DFT results

CZTS (P-42c, tetragonal), neutral zinc self-interstitial, 32-atom supercell, referenced to the pure elements by PBEsol → formation enthalpy 1.45 eV
cesium sodium iron chloride double perovskite by HISS → calculated E_g 3.89 eV [measured: band gap = 2.07 eV]